Computed values

GGA-PBE run on VPtNi (Imm2, orthorhombic), (110) slab, 8.7 Å film finished: γ_surf = 2.05 J m-2
GGA-PBEsol run on Al4As3Bi (P3m1, trigonal), V_As^{0} (site 1 of 3), 32-atom cell finished: mean radial shift ⟨Δr⟩ of the defect's first neighbours (negative if inward) = -0.377 angstrom, largest displacement of a host atom = 0.908 angstrom
LDA run on In3GaS4 (Cm, monoclinic), two-dimensional crystal, 1 layer finished: cleaving energy = 0.24 J m-2
PET-MAD-S 1.6 (machine-learned potential) run on SrTaNb2C6 (Cm, monoclinic) finished: E_f = -0.05 eV atom⁻¹
LDA run on fcc cobalt, (110) slab, 3.7 Å film (remark: doubtful: it includes the strain energy of another functional's geometry) finished: γ_surf = 3.08 J m-2; vs experiment: Co (Fm-3m): mean surface energy 1.95 J/m² (solid-vapour, near melting point)
GGA-PBEsol run on tantalum digermanide (TaGe2), (0001)-oriented film, about 9 Å thick, with Si for the outermost Ge finished: density of states within about 0.2 eV of the Fermi energy = 0.652 states/eV per atom
GGA-PBEsol run on Ga2AlAs3 (Imm2, orthorhombic), (010) slab, 12.1 Å film finished: electron affinity = 4.29 eV
GGA-PBE run on GaScAlBN4 (Aem2) finished: conduction-band effective mass = 1.12 m_0
HSE run on H2Zn4AsPO10 (P1, triclinic) finished: computed bandgap energy = 4.78 eV
GGA-PBE run on B31 nickel monosilicide, (001) slab, 13.8 Å film finished: computed bandgap energy = 0.00 eV; vs experiment: bulk NiSi (Pnma): band gap 0 eV (a metal, no gap)
r²SCAN run on Sc3InAlN5 (R3m, rhombohedral), Co_Al, 1 in 4 (remark: doubtful: it includes the strain energy of another functional's geometry) finished: energy of substitution = 2.99 eV
LDA run on VWSi4 (Cmmm, orthorhombic), (100) slab, 11.2 Å film finished: E_vac − E_F = 4.42 eV
vdW-DF run on LaAu (Cmcm), (010) surface, 22.7 Å film finished: computed bandgap energy = 0.00 eV
SevenNet-0 (machine-learned potential) run on Sr2Ir3O8 (R-3m, rhombohedral) finished: elastic stiffness coefficient c44 = 22.29 GPa, ω_max(Γ) of the simulation cell = 529.8 1/cm
r²SCAN run on copper(II) oxide (CuO), (101)-oriented film, about 8 Å thick finished: E_vac − E_F = 5.50 eV
PBE+D3 run on Cu2AlGaS4 (I-4) (remark: doubtful: it includes the strain energy of another functional's geometry) finished: E_f = -0.84 eV atom⁻¹
GGA-PBE run on BaAg2S2 (P-3m1, trigonal), (10-11) slab, 13.5 Å film finished: mean NN distance = 2.649 angstrom, separation of the film's two opposite outermost atomic planes = 13.48 angstrom, closest atom–atom distance = 2.347 angstrom
r2SCAN+rVV10 run on Lu2TaNbO8 (P2, monoclinic), N_O (site 1 of 4), 1 in 16 finished: computed largest spacing between adjacent energy levels near the Fermi level = 2.124 eV, computed electronic gap between occupied and empty levels = 1.240 eV
GGA-PBEsol run on titania (TiO2) (Pnma, orthorhombic), (001) slab, 18.1 Å film finished: electron affinity = 4.00 eV; vs experiment: TiO2 (rutile, P42/mnm): electron affinity 4 eV (single crystal, vacuum-reduced n-type, derived using Au work function 4.9 eV, Au Schottky barrier height)
GGA-PBE run on YAlO3 (R-3c), Ba substituting for Y, 25% Ba finished: total magnetization of the cell = 0.995 μB, largest local magnetic moment (spin contribution) = 0.201 μB
r2SCAN+D3(BJ) run on lithium hydroxide (LiOH) (P4/nmm, tetragonal), V_Li^{0}, 48-atom cell finished: total magnetization of the cell = 1 μB, largest local magnetic moment (spin contribution) = 0.073 μB
GGA-PBEsol run on InGaTe5 (I-4, tetragonal), (100) slab, 11.9 Å film finished: mean NN distance = 2.692 angstrom, separation of the film's two opposite outermost atomic planes = 10.78 angstrom, closest atom–atom distance = 2.582 angstrom
SCAN run on Al3InN4 (Cm, monoclinic), (010) slab, 8.0 Å film (remark: doubtful: it includes the strain energy of another functional's geometry) finished: γ_surf = 2.01 J m-2
revTPSS run on Si2GeSn (P-4m2, tetragonal), Mg_Sn, under +2% of biaxial strain in the (001) plane, 12.5% Mg (remark: doubtful: the moment doesn't fit the electron count, so bands are partly filled on this k-mesh) finished: total magnetization of the cell = 0.883 μB, largest local magnetic moment (spin contribution) = 0.045 μB